- GaReCl₈ (No. 63): r2SCAN+rVV10 (remark: the magnetic order is undecided) largest atomic magnetic moment 1.08 μ_B, μ_0M 0.09 T, ferromagnetic stabilization energy relative to the lowest competing magnetic order 0.0 meV per magnetic atom
- (PH3)(NH3) (Cm): r2SCAN+D4 calculated band-gap energy 4.61 eV
- ThTi₂Si₂C (No. 123): PBE ΔE_f -0.79 eV atom⁻¹
- Li₂TiGeO₅ (No. 129): r2SCAN shear modulus 56.6 GPa, E 144 GPa
- Rb₃YV₂O₈ (No. 164): r2SCAN D_calc 3.91 g/cm^3, energy above the lowest-energy combination of other phases -32 meV atom⁻¹, atomization energy per atom 5.54 eV atom⁻¹
- LiMo2BO8 (Pc): r2SCAN volume 11.9 Å³/atom
- CsOH·4H₂O (No. 1): r2SCAN calculated E_g^dir 5.20 eV
- AcMn₄Sn₂ (No. 136): r2SCAN ΔE_f -0.28 eV atom⁻¹
- LuGaO₃ (No. 194): r2SCAN electronic dielectric permittivity ε_el (r2SCAN meta-GGA) 3.95
- ScIr3 (P4/mmm): r2SCAN volume 15.1 Å³/atom
- CsAgC₂ (No. 131): GW (G0W0@r2SCAN) calculated band-gap energy 4.46 eV
- Li₂FeO₃ (No. 2): r2SCAN+U volume 8.6 Å³/atom
- β-NaFeO2-type lithium thioindate: an optimally tuned hybrid with spin-orbit coupling calculated band-gap energy 4.01 eV [experimental value: band gap = 3.57 eV (orthorhombic wurtzite-type (beta-NaFeO2 type), single crystal, 300 K, optical absorption edge)]
- lithium oxide (No. 62): AFQMC on cohesion (against r2SCAN) AFQMC correction to the cohesive energy 0.07 eV atom⁻¹
- TmPdGe (No. 62): PBE (remark: 4f moments left out) net magnetic moment μ 0.00 μ_B/atom
- Sc₃SbS₆ (No. 146): r2SCAN+rVV10 D_calc 3.40 g/cm^3, energy above the lowest-energy combination of other phases 61 meV atom⁻¹, atomization energy per atom 5.07 eV atom⁻¹
- NaTl₂LuF₆ (No. 87): DD-RSH-CAM with spin-orbit coupling calculated lowest direct band-to-band transition energy minus band gap in DD-RSH-CAM 0.00 eV
- PbMnO(BO₃) (No. 62): r2SCAN+U+rVV10 net magnetic moment μ 0.57 μ_B/atom
- Na₂EuS₂ (No. 164): r2SCAN+U, with Eu²⁺ and U = 5 eV lowest empty 4f level in r2SCAN+U 11.3 eV, position of the highest occupied 4f level (r2SCAN+U) 1.0 eV
- CsMnTcF₆ (No. 74): r2SCAN net magnetic moment μ 0.00 μ_B/atom
- KCuFeF6 (Cc): HSE06 calculated band-gap energy 4.55 eV
- LuAP (No. 161): HSE06 volume 10.0 Å³/atom
- KCu₃I₄ (No. 23): r2SCAN+rVV10 volume 31.6 Å³/atom
- MnTi₄N₅ (No. 166): r2SCAN volume 9.7 Å³/atom
- Ca2AgCdO4 (C2/m): PBE0 largest atomic magnetic moment 0.46 μ_B, μ_0M 0.00 T, ferromagnetic stabilization energy relative to the lowest competing magnetic order -3 meV per magnetic atom
- Bi2MoO6 (I-42m): r2SCAN ΔE_f -1.64 eV atom⁻¹
- NaCl-type strontium sulfide: HSE06 calculated band-gap energy 3.47 eV [experimental value: band gap = 4.1 eV]
- ScZrSi2 (Pmn21): r2SCAN net magnetic moment μ 0.00 μ_B/atom
- LaZnIn (No. 194): r2SCAN D_calc 6.82 g/cm^3, atomization energy per atom 3.16 eV atom⁻¹, total DOS at the Fermi energy 0.48 per eV per atom
- LaGdAl₂O₆ (No. 31): r2SCAN ΔE_f -3.58 eV atom⁻¹
- hexagonal antiperovskite Ba3SbN (P63/mmc): HSE06 volume 33.3 Å³/atom
- sodium tetrafluoroaluminate (No. 13): r2SCAN ΔE_f -3.58 eV atom⁻¹